Calculated properties

At the DD-PBE0 level, ordered AlP0.4Sb0.6 in R3m shows a calculated widest gap in the density of states around EF of 0.997 eV and a calculated highest occupied to lowest unoccupied eigenvalue gap of 0.997 eV.
At the hybrid DFT (HSE06) level, AlIn3P3Sb in Pm shows a calculated widest gap in the density of states around EF of 0.563 eV and a calculated highest occupied to lowest unoccupied eigenvalue gap of 0.563 eV.
At the HISS level, chalcopyrite GeMgP2 shows a calculated widest gap in the density of states around EF of 2.391 eV and a calculated highest occupied to lowest unoccupied eigenvalue gap of 2.391 eV. When GeMgP2 (sphalerite, F-43m) is measured, the band gap is 2.0 eV.
According to vdW-DF3-opt2, Br(Cl) in Cl6KLiPd in P312 (1/36 substitution) has a calculated widest gap in the density of states around EF of 1.429 eV and a calculated highest occupied to lowest unoccupied eigenvalue gap of 1.429 eV.
According to hybrid DFT (HSE06), Y substituting for Zr in a sheet of ZrSnSe4 (1 in 4) has a calculated widest gap in the density of states around EF of 1.179 eV and a calculated highest occupied to lowest unoccupied eigenvalue gap of 0.000 eV.
At the hybrid DFT (HSE06) level, InAl7P8 in Cm shows a calculated widest gap in the density of states around EF of 1.693 eV and a calculated highest occupied to lowest unoccupied eigenvalue gap of 1.693 eV.
According to hybrid DFT (HSE06), Ag2Rb2SeTe in P-6m2 has a calculated widest gap in the density of states around EF of 0.749 eV and a calculated highest occupied to lowest unoccupied eigenvalue gap of 0.749 eV.
According to DFT (r2SCAN), neutral Va(Ga) (site 1 of 2) in Ga2HgS2Se2 in P1 (simulation box of 35 atoms) (remark: doubtful) has a calculated widest gap in the density of states around EF of 0.757 eV.
According to hybrid DFT (HSE06), Lu(Sr) (site 2 of 2) in GeS4Sr2 in P21/m (1/8 substitution) has a calculated widest gap in the density of states around EF of 1.364 eV, a calculated highest occupied to lowest unoccupied eigenvalue gap of 0.891 eV, a M_tot per cell of 1 μ_B and a maximum spin magnetic moment on a single atom of 0.181 μ_B.
At the PBE0 level, Br substituting for O (site 3 of 5) in K2MgH4Cr2O10 in P-1 (1 in 20) (remark: doubtful) shows a calculated widest gap in the density of states around EF of 3.297 eV.
At the HSE06+D3(BJ) level, neutral Va(Br) (3-fold site) in Br2ClSc2 in C2/m (simulation box of 30 atoms) shows a calculated widest gap in the density of states around EF of 1.072 eV, a calculated highest occupied to lowest unoccupied eigenvalue gap of 1.072 eV, a M_tot per cell of 1 μ_B and a maximum spin magnetic moment on a single atom of 0.189 μ_B.
At the DFT (r2SCAN) level, neutral Va(Se) (site 3 of 4) in B2K2Se7 in P-1 (simulation box of 44 atoms) shows a calculated widest gap in the density of states around EF of 2.004 eV and a calculated highest occupied to lowest unoccupied eigenvalue gap of 2.004 eV.
According to DD-RSH-CAM, B(Si) in O3SiZn ilmenite (1/8 substitution) has a calculated widest gap in the density of states around EF of 4.871 eV, a calculated highest occupied to lowest unoccupied eigenvalue gap of 0.000 eV, a M_tot per cell of 1 μ_B and a maximum spin magnetic moment on a single atom of 0.284 μ_B.
According to HSE03, HfLa2O7Zr in Imma has a calculated widest gap in the density of states around EF of 5.465 eV and a calculated highest occupied to lowest unoccupied eigenvalue gap of 5.465 eV.
According to DFT (LDA), hexagonal GaTe in P63/mmc has a calculated widest gap in the density of states around EF of 0.255 eV and a calculated highest occupied to lowest unoccupied eigenvalue gap of 0.255 eV. Measurements on GaTe (P63/mmc) find a smallest direct gap of 1.45 eV (film, optical transmission).
At the GW (G0W0@r2SCAN) level, Ru substituting for Si in Si2N2O in Cmc21 (12.5% Ru) shows a calculated widest gap in the density of states around EF of 2.970 eV and a calculated highest occupied to lowest unoccupied eigenvalue gap of 2.970 eV.
At the SOGGA level, Bi(Si) in HP-clinoenstatite MgO3Si (1/8 substitution) shows a calculated widest gap in the density of states around EF of 3.065 eV and a calculated highest occupied to lowest unoccupied eigenvalue gap of 0.258 eV. As measured, undoped MgO3Si (enstatite, Pbca) has a band gap of 8.8 eV (300 K, normal-incidence specular reflectance).
At the DFT (LDA) level, In3N6Sc2Y in P4/mmm shows a calculated widest gap in the density of states around EF of 0.230 eV and a calculated highest occupied to lowest unoccupied eigenvalue gap of 0.230 eV.
At the hybrid DFT (HSE06) level, Hf(Nb) in Cl6CsNb in R-3m (1/4 substitution) shows a calculated widest gap in the density of states around EF of 2.752 eV, a calculated highest occupied to lowest unoccupied eigenvalue gap of 0.330 eV, a M_tot per cell of 1 μ_B and a maximum spin magnetic moment on a single atom of 0.110 μ_B.
According to DD-RSH-CAM+SOC, Lu(Sc) (site 1 of 2) in In3N7Sc4 in R3 (Lu doping level: 6.25%) has a calculated widest gap in the density of states around EF of 3.300 eV and a calculated highest occupied to lowest unoccupied eigenvalue gap of 3.300 eV.
At the hybrid DFT (HSE06) level, a neutral Cu interstitial in SrRhO6I in P312 (27-atom cell) shows a calculated widest gap in the density of states around EF of 1.883 eV and a calculated highest occupied to lowest unoccupied eigenvalue gap of 0.000 eV.
At the r2SCAN+D3(BJ)-ATM level, N(O) in FOV in Pnma (1/8 substitution) shows a calculated widest gap in the density of states around EF of 0.359 eV and a calculated highest occupied to lowest unoccupied eigenvalue gap of 0.359 eV.
According to DFT (r2SCAN), a neutral Se interstitial in Zn8SSe7 in P1 (32-atom cell) has a calculated widest gap in the density of states around EF of 1.562 eV and a calculated highest occupied to lowest unoccupied eigenvalue gap of 1.562 eV.
According to hybrid DFT (HSE06), Zn(Cu) in CuPt2S4 in P2/m (1/4 substitution) has a calculated widest gap in the density of states around EF of 0.895 eV and a calculated highest occupied to lowest unoccupied eigenvalue gap of 0.000 eV.
According to hybrid DFT (HSE06), Sb(S) (site 3 of 4) in Hg2S4SeZn3 in Cm (1/20 substitution) has a calculated widest gap in the density of states around EF of 0.986 eV and a calculated highest occupied to lowest unoccupied eigenvalue gap of 0.000 eV.
According to hybrid DFT (HSE06), Cs(Rb) (10-fold site) in ordered Rb2S0.5Se0.5 in R-3m (1/16 substitution) has a calculated widest gap in the density of states around EF of 2.739 eV and a calculated highest occupied to lowest unoccupied eigenvalue gap of 2.739 eV.
According to vdW-DF2, Ru substituting for As (6-fold site) in As2Se3 in C2/m (1 in 12) (remark: doubtful: the moment doesn't fit the electron count, so bands are partly filled on this k-mesh) has a calculated widest gap in the density of states around EF of 0.405 eV and a calculated highest occupied to lowest unoccupied eigenvalue gap of 0.000 eV. As measured, undoped As2Se3 (amorphous) has an optical gap of 1.76 eV (298 K, Tauc gap).
According to r2SCAN0, Bi4MgO8 in P1 (remark: doubtful) has a calculated widest gap in the density of states around EF of 3.078 eV.
According to revPBE0+SOC, Ge3Na2P3 in P-1 has a calculated widest gap in the density of states around EF of 2.487 eV and a calculated highest occupied to lowest unoccupied eigenvalue gap of 2.487 eV.
At the hybrid DFT (HSE06) level, neutral Si(Ge) (site 5 of 12) in ordered Ge0.75Si0.25 in Cm (simulation box of 64 atoms) shows a calculated widest gap in the density of states around EF of 1.052 eV and a calculated highest occupied to lowest unoccupied eigenvalue gap of 1.052 eV.
According to DD-RSH-CAM, neutral In(Ga) (site 2 of 3) in AlGa3In4P8 in Pm (simulation box of 32 atoms) has a calculated widest gap in the density of states around EF of 1.843 eV and a calculated highest occupied to lowest unoccupied eigenvalue gap of 1.843 eV.
According to hybrid DFT (HSE06), Hg substituting for In (site 2 of 2) in CaIn2TiO6 in R3 (1 in 14) (remark: doubtful: the cell's symmetry or starting geometry may have kept it from a lower structure) has a calculated widest gap in the density of states around EF of 3.039 eV and a calculated highest occupied to lowest unoccupied eigenvalue gap of 0.655 eV.